At the PBEsol level, rhombohedral perovskite mercury titanate in R3̄c (uniaxially strained by +2% along [11̄00]) shows a unit-cell parameter a of 5.447 Å, a c-axis lattice parameter of 13.54 Å, a theoretical density of 8.609 g cm⁻³, an average nearest-neighbor distance of 2.025 Å, a d_min(O–first shell) of 1.966 Å and a d_max from O to its first coordination shell of 1.991 Å. Experiment gives unstrained HgTiO3 (R-3c) a = 5.378, c = 13.604 Å (X-ray diffraction).
According to PBEsol, trigonal Al₂GaAs₃ in P3m1 (uniaxially strained by +1.6% along [11̄00]) has a unit-cell parameter a of 4.057 Å, a c-axis lattice parameter of 9.799 Å, a theoretical density of 4.187 g cm⁻³, an average nearest-neighbor distance of 2.459 Å, a d_min(As–first shell) of 2.455 Å and a d_max from As to its first coordination shell of 2.476 Å.
At the PBE+D3(BJ) level, rhombohedral Sb₂SeTe₂ in R3m ((0001) in-plane biaxial strain of -0.8%) shows a unit-cell parameter a of 4.160 Å, a c-axis lattice parameter of 29.36 Å, a theoretical density of 6.540 g cm⁻³, an average nearest-neighbor distance of 2.946 Å, a d_min(Te–first shell) of 2.976 Å and a d_max from Te to its first coordination shell of 3.164 Å.
According to PBE, VNbS4 in Cmmm (+3% biaxial strain in the (001) plane) has a unit-cell parameter a of 8.554 Å, a cell parameter along the b axis of 8.632 Å, a c-axis lattice parameter of 3.260 Å, a theoretical density of 3.755 g cm⁻³, an average nearest-neighbor distance of 2.387 Å and a d_min(Nb–first shell) of 2.427 Å.
At the PBE level, a 2D slab of ordered W₀.₅Mo₀.₅O₃ shows a unit-cell parameter a of 3.740 Å, a cell parameter along the b axis of 3.776 Å, an average nearest-neighbor distance of 1.803 Å, a thickness excluding van der Waals radii of 6.467 Å and a d_max from W to its first coordination shell of 1.943 Å.
According to PBE+U, Zn2Cr3FeO8 in C2/m has a unit-cell parameter a of 10.37 Å, a cell parameter along the b axis of 6.016 Å, a c-axis lattice parameter of 6.005 Å and an angle β between the conventional lattice vectors a and c of 125.3 deg.
According to PBEsol, orthorhombic FeCo in Cmmm (uniaxially strained by +1.5% along [100]) has a unit-cell parameter a of 2.831 Å, a cell parameter along the b axis of 3.976 Å, a c-axis lattice parameter of 3.933 Å, a theoretical density of 8.610 g cm⁻³, an average nearest-neighbor distance of 2.423 Å and a d_min(Fe–first shell) of 2.423 Å. In experiments on unstrained FeCo (wairauite, Pm-3m), the density is 8.23 g/cm³ (calculated from X-ray cell).
According to r²SCAN, hexagonal InSc₂ in P6₃/mmc has a unit-cell parameter a of 5.045 Å, a c-axis lattice parameter of 6.288 Å, a theoretical density of 4.905 g cm⁻³, an average nearest-neighbor distance of 2.990 Å, a d_min(In–first shell) of 2.913 Å and a d_max from In to its first coordination shell of 3.310 Å. Measurements on it find a = 5.05, c = 6.3 Å (powder).
At the r²SCAN level, alpha-elemental tin in Fd3̄m (under an applied pressure of 0.5 GPa) shows a unit-cell parameter a of 6.544 Å, a theoretical density of 5.628 g cm⁻³, an average nearest-neighbor distance of 2.833 Å, a d_min(Sn–first shell) of 2.833 Å, a d_max from Sn to its first coordination shell of 2.833 Å and a ΔV/V0 of -1.112 %. In the lab, Sn (grey tin (cubic), Fd-3m) at ambient pressure shows a density of 5.81 g/cm³ (293 K, X-ray lattice constants). In the lab, Sn (α, Fd-3m) at ambient pressure shows a = 6.46 Å.
At the PBE level, orthorhombic Bi₁₂Cr₄Na in Immm shows a unit-cell parameter a of 9.982 Å, a cell parameter along the b axis of 9.999 Å and a c-axis lattice parameter of 10.00 Å.
According to PBE+D3(BJ), rhombohedral WSSe in R3m (under an applied pressure of 1 GPa) has a unit-cell parameter a of 3.211 Å, a c-axis lattice parameter of 18.39 Å, a theoretical density of 8.946 g cm⁻³, an average nearest-neighbor distance of 2.449 Å, a d_min(W–first shell) of 2.409 Å and a d_max from W to its first coordination shell of 2.529 Å.
At the PBEsol level, rhombohedral Al₂YLaO₆ in R32 (uniaxially strained by -1.2% along [0001]) shows a unit-cell parameter a of 5.334 Å, a c-axis lattice parameter of 12.72 Å, a theoretical density of 6.005 g cm⁻³, an average nearest-neighbor distance of 1.984 Å, a d_min(La–first shell) of 2.392 Å and a d_max from La to its first coordination shell of 2.392 Å.
According to PBEsol, Li2AuBi in F-43m (at 2.5 GPa) has a unit-cell parameter a of 6.599 Å, a theoretical density of 9.702 g cm⁻³, an average nearest-neighbor distance of 2.858 Å, a d_min(Bi–first shell) of 2.858 Å, a d_max from Bi to its first coordination shell of 2.858 Å and a ΔV/V0 of -3.979 %. In experiments on Li2AuBi (fcc, 16 atoms per cell, F-43m) at ambient pressure, a = 6.65 Å (sample contained a second phase, X-ray diffraction).
At the PBE level, trigonal HgAg₅SbO₆ in P3̄1c ((112̄0) in-plane biaxial strain of -1.2%) shows a unit-cell parameter a of 5.993 Å, a c-axis lattice parameter of 12.32 Å, a theoretical density of 8.185 g cm⁻³, an average nearest-neighbor distance of 2.121 Å, a d_min(Sb–first shell) of 2.033 Å and a d_max from Sb to its first coordination shell of 2.043 Å.
According to PBEsol, trigonal InCuAg₂ in P3m1 ((0001) in-plane biaxial strain of -1.5%) has a unit-cell parameter a of 2.931 Å, a c-axis lattice parameter of 17.96 Å, a theoretical density of 9.796 g cm⁻³, an average nearest-neighbor distance of 2.735 Å, a d_min(Cu–first shell) of 2.478 Å and a d_max from Cu to its first coordination shell of 2.931 Å.
According to r²SCAN, beta-tungsten monoboride in Cmcm (uniaxially strained by +1.5% along [001]) has a unit-cell parameter a of 3.153 Å, a cell parameter along the b axis of 8.420 Å, a c-axis lattice parameter of 3.146 Å, a theoretical density of 15.48 g cm⁻³, an average nearest-neighbor distance of 2.110 Å and a d_min(B–first shell) of 1.887 Å. In the lab, WB (oC8, Cmcm) shows a = 3.19 Å (on the paper's own axes). In the lab, unstrained WB (β, orthorhombic, Cmcm) shows a density of 15.72 g/cm³.
According to PBE+U, orthorhombic ZrNiKF₇ in Cmcm has a unit-cell parameter a of 6.554 Å, a cell parameter along the b axis of 11.13 Å and a c-axis lattice parameter of 8.062 Å.
According to PBE+D3(BJ), monoclinic zirconium chloride in P2/c (uniaxially strained by -4.5% along [010]) has a unit-cell parameter a of 6.446 Å, a cell parameter along the b axis of 7.074 Å, a c-axis lattice parameter of 6.284 Å, a theoretical density of 2.876 g cm⁻³, an average nearest-neighbor distance of 2.397 Å and a d_min(Zr–first shell) of 2.324 Å. In the lab, ZrCl4 (P2/c) shows a = 6.361, b = 7.407, c = 6.256 Å (X-ray diffraction, on the paper's own axes). In the lab, unstrained ZrCl4 (monoclinic, P2/c) shows a density of 2.803 g/cm³ (288 K).
According to PBEsol, rhombohedral CoRuSi₄ in R3̄m (under an applied pressure of 2.5 GPa) has a unit-cell parameter a of 3.722 Å, a c-axis lattice parameter of 20.16 Å, a theoretical density of 5.609 g cm⁻³, an average nearest-neighbor distance of 2.293 Å, a d_min(Co–first shell) of 2.241 Å and a d_max from Co to its first coordination shell of 2.305 Å.
According to LDA, LiTiPO5 in Pnma has a unit-cell parameter a of 7.257 Å, a cell parameter along the b axis of 6.338 Å, a c-axis lattice parameter of 7.143 Å, a theoretical density of 3.352 g cm⁻³ and an average nearest-neighbor distance of 1.636 Å. As measured, it has a = 7.401, b = 6.375, c = 7.235 Å (diffraction, on the paper's own axes).
At the PBEsol level, NiSi2 in Fm-3m shows a unit-cell parameter a of 5.388 Å, a theoretical density of 4.878 g cm⁻³, an average nearest-neighbor distance of 2.333 Å, a d_min(Si–first shell) of 2.333 Å and a d_max from Si to its first coordination shell of 2.333 Å. As measured, it has a = 5.41 Å (C1 (CaF2 type)) and a density of 4.89 g/cm³ (cubic).
According to LDA, cubic SnAgCoMn in F4̄3m has a unit-cell parameter a of 6.144 Å, a theoretical density of 9.749 g cm⁻³, an average nearest-neighbor distance of 2.661 Å, a d_min(Mn–first shell) of 2.661 Å and a d_max from Mn to its first coordination shell of 2.661 Å.
According to LDA, theta-aluminum(III) oxide has a unit-cell parameter a of 11.71 Å, a cell parameter along the b axis of 2.900 Å, a c-axis lattice parameter of 5.600 Å, a theoretical density of 3.673 g cm⁻³, an average nearest-neighbor distance of 1.780 Å and an angle β between the conventional lattice vectors a and c of 104.1 deg. Experiment gives it a = 11.854, b = 2.904, c = 5.622 Å (neutron powder diffraction, on the paper's own axes) and a density of 3.6 g/cm³ (θ, approximate value).
According to PBE, monoclinic zirconium(IV) oxide in P2₁/c ((001) in-plane biaxial strain of +2.25%) has a unit-cell parameter a of 5.292 Å, a cell parameter along the b axis of 5.346 Å, a c-axis lattice parameter of 5.281 Å, a theoretical density of 5.576 g cm⁻³, an average nearest-neighbor distance of 2.124 Å and a d_min(O–first shell) of 2.092 Å. Experiment gives ZrO2 (monoclinic (baddeleyite), P21/c) a = 5.145, b = 5.208 Å (on the paper's own axes). Experiment gives unstrained ZrO2 (monoclinic, P21/c) a density of 5.7 g/cm³.